Lattice constant a: calculated and measured

DyNi4B (P6/mmm): calculated: PBE 4.962 Å | expt.: 4.986 Å (298 K); 5 Å (298 K)
Ba2TlTaO6 (Fm-3m): calculated: r2SCAN 8.431 Å; HSE06 8.408 Å | expt.: 8.42 Å (ordered perovskite)
IrC6N6H3 (P-31m): calculated: HSE06 6.739 Å | expt.: 6.61 Å (trigonal)
Ruddlesden-Popper Sr2SnO4 (I4/mmm): calculated: PBEsol 4.063 Å; HSE06 4.06 Å; PBE 4.118 Å | expt.: 4.037 Å (K2MgF4 type); 4.052 Å (K2NiF4 type)
CePtSi (I41md): calculated: r2SCAN 4.122 Å; PBEsol 4.071 Å | expt.: 4.202 Å (LaPtSi type)
σ-Ta2Al: calculated: PBEsol 9.852 Å; PBE 9.939 Å; HSE06 9.91 Å | expt.: 9.828 Å (Nb2Al type)
K3CrO4 (I-42m): calculated: PBEsol 6.469 Å | expt.: 5.91 Å (β, powder, X-ray diffraction)
LuSF (P4/nmm): calculated: HSE06 3.699 Å; r2SCAN 3.687 Å | expt.: 3.694 Å (293 K, powder X-ray diffraction)